DFT results

[HSE03] TiSnO4 in I-4m2, (100) surface, 5.8 Å film: calculated energy gap = 3.44 eV
[GW (G₀W₀@PBE)] rhombohedral Mg₂SnGeO₆ in No. 146: calculated energy gap = 4.17 eV
[HSE06@PBE] monoclinic PbSO₃ (lead sulphite) in No. 11, (0 1 0) surface plane, slab thickness = 8.0 Å: calculated energy gap = 3.72 eV
[HSE06@PBE] β-MgCl2 in P-3m1, sheet, 2 layers: calculated energy gap = 7.26 eV [measured: bulk MgCl2 (R-3m): band gap 7.5 eV (estimated from Cl K X-ray emission and absorption spectra)]
[LDA] trigonal HfPI in No. 156: calculated energy gap = 1.34 eV
[PW91] rhombohedral ordered Mg₀.₅Zn₀.₅O in No. 166: calculated energy gap = 2.45 eV [measured: Mg0.5Zn0.5O (alloy): band gap 4.5 eV (film, metastable solid solution)]
[HSE06@PBE] InGaAlAs₃, (100)-oriented film, thickness ≈ 8 Å, indexed as {100} in the underlying tetragonal cell, Sb substituted for the outermost As: calculated energy gap = 0.93 eV
[LDA] cubic Li₂AgSn in No. 225: calculated energy gap = 0.00 eV
[PBE] CoNiAl2 in Cmcm: calculated energy gap = 0.00 eV
[LDA] cubic lanthanum(III) hydride, (1 1 0) surface plane, slab thickness = 9.8 Å: calculated energy gap = 0.56 eV [measured: bulk LaH3 (Fm-3m): optical gap 1.87 eV]
[AM05] tetragonal TiVMnFe in No. 99, (1 1 0) surface plane, slab thickness = 6.1 Å (remark: doubtful): calculated energy gap = 0.00 eV
[PBEsol] bcc elemental tantalum, (1 1 1) surface plane, slab thickness = 8.5 Å: calculated energy gap = 0.00 eV [measured: bulk Ta (Im-3m): band gap 0 eV (a metal, no gap)]
[HSE06] rock-salt stannous selenide, (0 0 1) surface plane, slab thickness = 9.0 Å: calculated energy gap = 0.64 eV [measured: bulk SnSe (orthorhombic (GeS-type, Pnma)): band gap 0.99 eV (single crystal, 20 K, x-polarised optical absorption)]
[PBE] orthorhombic InGaPAs in No. 24: calculated energy gap = 0.30 eV
[HSE06@PBE] rhombohedral CdCl₂ (cadmium dichloride) in No. 166, two-dimensional structure, 3 layers thick: calculated energy gap = 5.01 eV [measured: bulk CdCl2 (R-3m): band gap 6.4 eV (single crystal, near-normal-incidence reflectance)]
[PW91] monoclinic LaBa₂TaO₆ in No. 12: calculated energy gap = 3.61 eV
[r2SCAN] trigonal ordered Hf₀.₅Ti₀.₅N in No. 164, (101̄0) surface plane, slab thickness = 7.9 Å: calculated energy gap = 0.00 eV
[r2SCAN] orthorhombic CsAlBr₄ (cesium aluminum bromide) in No. 62: calculated energy gap = 4.92 eV
[AM05] Cs2SnI6 in Fm-3m, (111) surface, 7.0 Å film: calculated energy gap = 0.63 eV
[PBE] monoclinic ZrSnTe₄ in No. 10, two-dimensional structure, 1 layer thick: calculated energy gap = 0.00 eV
[PBE] monoclinic In₃Ga₂AlP₆ in No. 5, (1 0 0) surface plane, slab thickness = 12.0 Å: calculated energy gap = 1.30 eV
[HSE06] trigonal InAlPAs in No. 156, (112̄0) surface plane, slab thickness = 8.2 Å: calculated energy gap = 2.35 eV
[PBEsol] orthorhombic Na₂CdCl₄ in No. 55, (0 1 0) surface plane, slab thickness = 5.9 Å: calculated energy gap = 3.99 eV
[mBJ] tetragonal AISe: calculated energy gap = 0.90 eV [measured: band gap 1.24 eV (chalcopyrite, direct)]